Simulation summary

Compound  Space group  Case  Theory  Remark  Result  experiment
TiNbCo$_{4}$Al$_{2}$  P$\bar{4}$m2, tetragonal  Zr dopant on a Nb site, 1 of 4 replaced  SG4  -  D(E) averaged from about 0.4 eV below to about 0.4 eV above E$_{F}$ 0.803 states/eV per atom  -
Sc$_{2}$CuGa$_{2}$  C2/m, monoclinic  -  PBEsol  -  D(E) averaged from about 0.4 eV below to about 0.4 eV above E$_{F}$ 0.698 states/eV per atom  -
W$_{4}$Mo$_{3}$  C2/m, monoclinic  (001) slab, t$_{film}$ = 10.4 Å  HSE06  -  WF 4.07 eV  -
Ba$_{2}$Zr$_{3}$O$_{8}$  C2/m, monoclinic  (110) slab, t$_{film}$ = 5.7 Å  PBEsol  -  surface energy 0.87 J m-2  -
L12 FePd$_{3}$  -  Al dopant on a Fe site, 25% Al-doped  r2SCAN  -  D(E) averaged from about 0.4 eV below to about 0.4 eV above E$_{F}$ 0.668 states/eV per atom; spin polarization near E$_{F}$ -29.88 %; total magnetic moment per cell 13.43 μB; largest atomic spin magnetic moment 3.567 μB  -
Lu$_{2}$ZnO$_{4}$  C2/m, monoclinic  neutral O vacancy defect (site 3 of 4), 28-atom cell, μ$_{i}$ = μ$_{i}$(pure element)  r2SCAN+D3(BJ)  -  defect formation energy 4.90 eV  -
Sc$_{4}$BiS$_{2}$  P2$_{1}$/m, monoclinic  Sn dopant on a Bi site, 1 of 4 replaced  LDA  doubtful: it includes the strain energy of another functional's geometry  substitutional energy 0.19 eV  -
WTi$_{2}$VC$_{4}$  P$\bar{1}$, triclinic  Zr dopant on a W site, 1 of 4 replaced  r2SCAN  -  length of lattice vector a 3.048 Å; b-axis lattice constant 5.269 Å; c-axis length 5.293 Å; ⟨d$_{NN}$⟩ (dopant site, 6-fold coordination) 2.222 Å; relative change in mean atomic volume 1.704 %  -
U$_{2}$AsN$_{2}$  P$\bar{3}$m1, trigonal  -  TM  -  D(E) averaged from about 0.2 eV below to about 0.2 eV above E$_{F}$ 1.296 states/eV per atom; spin polarization near E$_{F}$ 79.26 %; largest atomic spin magnetic moment 1.449 μB  ordered moment = 1.6 μB (for U, 4 K, neutron diffraction)
Mg$_{6}$NiO$_{8}$  Fm$\bar{3}$m, cubic  -  HSE06  -  G$_{VRH}$ 115.3 GPa; E$_{Hill}$ 277.8 GPa; second-order elastic constant C$_{11}$ 294.6 GPa; second-order elastic constant C$_{12}$ 87.42 GPa; second-order elastic constant C$_{44}$ 123.9 GPa; Poisson's ratio from the Hill-averaged bulk and shear moduli 0.204  -
Rh$_{8}$Al  I4/mmm, tetragonal  (110) slab, t$_{film}$ = 11.3 Å  PBEsol  -  WF 5.09 eV  -
TiPtTe4  P-3m1  Bi substituting for Te (next to 3 Ti), 1 in 16  HISS  doubtful  D(E) averaged from about 0.4 eV below to about 0.4 eV above E$_{F}$ 0.166 states/eV per atom  -
TeSe$_{2}$  C2, monoclinic  two-dimensional (2D) nanosheet, layer count 5  r2SCAN+D3(BJ)  -  hole eff. mass (directional harmonic avg.) 0.332 m0  -
La5CoIn  P4/mmm  -  SevenNet-l3i5 (machine-learned potential)  -  mean atomic volume 30.3 Å^3/atom  -
ZrTiSi  P31m, trigonal  -  HSE06  -  D(E) averaged from about 0.4 eV below to about 0.4 eV above E$_{F}$ 0.455 states/eV per atom  -
InGaAl5P7  R3m  neutral P vacancy (site 4 of 7), 42-atom cell  HSE06  -  computed energy gap between occupied and unoccupied states 0.000 eV; largest atomic spin magnetic moment 0.094 μB  -
hexagonal close-packed tin  -  (10$\bar{1}$1) slab, t$_{film}$ = 10.2 Å  WC  -  WF 4.23 eV  Sn (I41/amd): work function = 4.35 eV
Hf3Co2Cu  P4/mmm  -  PET-OMat-S (machine-learned potential)  -  min. optical phonon freq. at Γ (imag. as negative) 51.19 cm^-1  -
HfZr$_{2}$In  P4/mmm, tetragonal  -  optB88-vdW  -  D(E) averaged from about 0.4 eV below to about 0.4 eV above E$_{F}$ 0.932 states/eV per atom  -
Ta$_{3}$Cr  P4/mmm, tetragonal  (110) slab, t$_{film}$ = 6.7 Å  PBEsol  -  D(E) averaged from about 0.2 eV below to about 0.2 eV above E$_{F}$ 1.325 states/eV per atom  -
HfPtSi  P2$_{1}$/m, monoclinic  (010) slab, t$_{film}$ = 7.8 Å  TM  doubtful: it includes the strain energy of another functional's geometry  surface energy 2.72 J m-2  -
CaLa3Se4  Cmmm  neutral Se vacancy (next to 1 Ca and 5 La), 32-atom cell  r2SCAN+D3(BJ)-ATM+SOC  -  D(E) averaged from about 0.4 eV below to about 0.4 eV above E$_{F}$ 0.525 states/eV per atom  -
SnZrNb$_{2}$S$_{8}$  P3m1, trigonal  Pb dopant on a Sn site, 1 of 4 replaced  LDA  -  D(E) averaged from about 0.4 eV below to about 0.4 eV above E$_{F}$ 0.367 states/eV per atom  -
Ca$_{4}$Ag$_{3}$Bi$_{8}$  P$\bar{4}$m2, tetragonal  neutral Ca vacancy defect (11-fold site), 30-atom host supercell  PBEsol  -  average outward displacement of the defect's nearest neighbors -0.108 Å; largest displacement of a host atom 0.647 Å  -